First-principles data

NbCo7 (Fm-3m, No. 225), double counting: fixed, kelvin: 600 by PBEsol+DMFT at 600 K with a fixed double counting, paramagnetic → Eg (DMFT, paramagnetic) 0.0 eV, DMFT quasiparticle mass enhancement m*/mb 1.9, γ_DMFT per f.u. 66.2 mJ/(mol K²), largest long-time local moment (z component, paramagnetic DMFT) 0.7 μB, largest single-axis instantaneous local moment from dynamical mean-field theory 1.73 μB
Li3Mg2Fe2N4 (C2, No. 5) by r2SCAN+rVV10 → enthalpy of formation -0.5 eV per atom
SrCoMnThO6 (P-1) by r2SCAN+U → magnetic moment per atom 0.6 Bohr magnetons per atom
Cr3OsH2 (P-6m2, No. 187) by DFT-PBE → magnetic moment per atom 0.0 Bohr magnetons per atom
D022-TiNi3 by DFT-r2SCAN → enthalpy of formation -0.4 eV per atom [experiment: TiNi3 (D024, P63/mmc): formation enthalpy -140 kJ/mol]
SrCaPb (F-43m) by DFT-HSE06 → calculated direct band gap 1.04 eV, density 4.61 g cm⁻³
W3TeSe5 (Cmc21, No. 36) by DFT-HSE06 → calculated band-gap energy 1.4 eV
MnCrAsO6 (P42nm, No. 102) by r2SCAN+U → atomic volume 9 Å³/atom
BiCuSeCl2 (Cmcm) by DFT-HSE06 → calculated band-gap energy 1.7 eV [experiment: BiCuSeCl2 (Pnma): band gap 1.33 eV (powder, 300 K, diffuse reflectance)]
KAu3Se2 (C2/m, No. 12) by DFT-r2SCAN → atomic volume 28 Å³/atom
Pb3(PO4)2 (C2/c, No. 15) by DFT-r2SCAN → calculated direct band gap 3.85 eV
Li5NBr2 (P4/mmm) by DFT-PBE → density 2.09 g cm⁻³, E_compound − E_competing phases 125 meV per atom, cohesive energy (E_coh) 2.88 eV per atom
CuCr2Se3Cl (R-3m, No. 166) by r2SCAN+rVV10 → atomic volume 20 Å³/atom
NaLi5B2N4 (P-1, No. 2) by DFT-r2SCAN → magnetic moment per atom 0.0 Bohr magnetons per atom
Ca6PtI10 (P-1, No. 2) by r2SCAN+rVV10 → first-stage gravimetric iodine release capacity 6.3 %
Ti3C2O2 (R-3m, No. 166) by r2SCAN+rVV10 → atomic volume 11 Å³/atom
BaCu2S2 (Fmmm, No. 69) by DFT-r2SCAN → enthalpy of formation -1.1 eV per atom
Cs2PbVCl6 (Fm-3m) by DFT-PBE → maximum local magnetic moment 2.43 μB, magnetisation μ0M 0.00 T, energy change from FM to the most stable non-FM ordering 0.0 meV per magnetic atom
Cs2RbAlBr6 (Fm-3m, No. 225) by DFT-HSE06 → calculated direct band gap 4.67 eV
β-HgS (F-43m) by DFT-PBE → atomic volume 27 Å³/atom [experiment: volume 25.05 Å³/atom (diffraction)]
ZrPtAl (P-62c, No. 190) by DFT-r2SCAN → magnetic moment per atom 0.0 Bohr magnetons per atom
Ca6Ti6GeF40 (C2/m, No. 12) by DFT-HSE06 → calculated band-gap energy 6.6 eV
Mn4FeCo2 (R-3m, No. 166) by DFT-r2SCAN → atomic volume 13 Å³/atom
Sr3MnO5 (P4/mmm, No. 123) by r2SCAN+U → maximum local magnetic moment 2.53 μB, magnetisation μ0M 0.00 T, energy change from FM to the most stable non-FM ordering -66 meV per magnetic atom